Computed values

Compound & Space group & Case & Functional & Remark & Result & experimental value \\
\hline
GdB$_{6}$ (gadolinium hexaboride) & #221 & - & DFT-HSE06 & without LO-TO splitting & maximum zone-center phonon frequency (no LO-TO splitting) 1351 cm^-1 & highest zone-centre phonon = 1279 cm⁻¹ (A1g mode, Raman) \\
ordered PtSe$_{1.2}$Te$_{0.8}$ & #156 & at 1 gigapascals & r²SCAN+D3(BJ) & - & lowest zone-centre optic mode frequency (negative when imaginary) 24.02 cm^-1 & - \\
CaZrPd2 & P4/mmm & - & AM05 & doubtful & mean Fermi speed 4.375 10⁵ m/s & - \\
ordered CdS$_{0.2}$Se$_{0.8}$ & #160 & - & DFT (LDA) & - & elastic constant C$_{13}$ 46.45 GPa; elastic constant C$_{33}$ 93.44 GPa; elastic constant C$_{44}$ 13.54 GPa; Poisson's ratio ν$_{H}$ in the Hill approximation 0.382; longitudinal sound speed in the polycrystalline material 3.845 km/s; transverse sound velocity v$_{t}$ of the polycrystalline aggregate 1.682 km/s & - \\
ordered Mg$_{0.75}$Hg$_{0.25}$S & #65 & - & DFT-PBEsol & doubtful: two programs disagree under PBEsol & lowest zone-centre optic mode frequency (negative when imaginary) 11.69 cm^-1 & - \\
TiRuAl2 & F-43m & - & DFT-PBEsol & - & lowest zone-centre optic mode frequency (negative when imaginary) 188.1 cm^-1 & - \\
CsRbSrTe$_{2}$O$_{8}$ & #160 & - & r²SCAN+D3(BJ) & - & mean atomic volume 18.5 Å³/atom & - \\
ScRhTe & #216 & - & DFT-r2SCAN & - & ΔH$_{f}$ -1.21 eV/atom & - \\
wurtzite GaAs & P63mc & -3% biaxial strain in the (11-20) plane & DFT (LDA) & - & strain-induced change in total energy 20.31 meV per atom; ⟨σ$_{∥}$⟩ (tension positive) -4.986 GPa & - \\
Sc3CuO6 & P-1 & +1.5% biaxial strain in the (010) plane & r²SCAN+D3(BJ)-ATM & - & calculated VBM–CBM gap 0.96 eV & - \\
Ba$_{2}$CaWO$_{6}$ (barium calcium tungstate) & #12 & +1% strain applied along the [001] axis & DFT-PBEsol & - & calculated VBM–CBM gap 2.92 eV & unstrained Ba2CaWO6 (I4/m): optical gap = 3.6 eV (at room temperature, from the onset of optical absorption) \\
V$_{2}$CSb & #194 & - & PET-OMat-S (machine-learned potential) & - & lowest zone-centre optic mode frequency (negative when imaginary) 74.67 cm^-1 & - \\
HfZr3Ir4As4 & P-43m & - & BEEF-vdW & - & modulus of rigidity (Hill average) 56.95 GPa; modulus of elasticity (Hill average) 151.7 GPa; highest Gamma-point phonon wavenumber of the calculated cell 235.2 cm^-1; enthalpy of mixing ΔH$_{mix}$ from the F$\bar{4}$3m end members ZrIrAs and HfIrAs -0.222 meV per atom; Poisson's ratio ν$_{H}$ in the Hill approximation 0.332; longitudinal sound speed in the polycrystalline material 4.583 km/s & - \\
ordered Ba$_{0.5}$Ca$_{0.5}$HfO$_{3}$ & #44 & same cell size and shape as SrCaHf$_{2}$O$_{6}$ & evGW0@r²SCAN & - & calculated VBM–CBM gap 6.19 eV & - \\
BaZnCuSi & R3m & - & r²SCAN+SOC & - & calculated VBM–CBM gap 0.00 eV & - \\
Na$_{2}$LiTaO$_{4}$ & #8 & - & DFT-r2SCAN & - & highest Gamma-point phonon wavenumber of the calculated cell 734.2 cm^-1 & - \\
Ti$_{4}$C$_{3}$N & #221 & - & BEEF-vdW & without LO-TO splitting & maximum zone-center phonon frequency (no LO-TO splitting) 591 cm^-1 & - \\
Rb$_{2}$AlH$_{5}$ & #123 & same cell size and shape as Cs$_{2}$AlH$_{5}$ & DFT-PBEsol & - & lowest zone-centre optic mode frequency (negative when imaginary) 53.34 cm^-1; average high-frequency dielectric constant 3.003; mean long-wavelength refractive index 1.733; double refraction (n$_{e}$ − n$_{o}$) 0.144 & - \\
Rb$_{2}$AgRhH$_{6}$ & #164 & biaxial ε$_{∥}$ = -1.5%, (0001) plane & DFT-r2SCAN & - & mean atomic volume 15.9 Å³/atom & - \\
WSnS2Se2 & R3m & - & DFT (LDA) & - & mean atomic volume 20.2 Å³/atom & - \\
CdHg2Te2Se & Cmc21 & - & DFT-r2SCAN & - & volumetric mass density 7.056 g cm⁻³; mean nearest-neighbour distance 2.730 angstrom; lattice parameter a 13.63 angstrom; lattice parameter b 7.857 angstrom; c 7.454 angstrom; mean Te–neighbor distance (4 nearest neighbors) 2.840 angstrom & - \\
Mg$_{3}$PCl$_{3}$ & #6 & - & r²SCAN+SOC & - & CBM effective mass 0.36 m0 & - \\
orthorhombic perovskite YGaO$_{3}$ & - & - & DFT-r2SCAN & - & CBM effective mass 0.47 m0 & - \\
Mg2Ti2Pd & I4/mmm & - & DFT-PBEsol & - & density of states within about 0.2 eV of the Fermi energy 1.088 states/eV per atom; modulus of rigidity (Hill average) 38.50 GPa; modulus of elasticity (Hill average) 99.46 GPa; elastic constant C$_{11}$ 140.5 GPa; elastic constant C$_{12}$ 43.29 GPa; elastic constant C$_{13}$ 53.45 GPa & - \\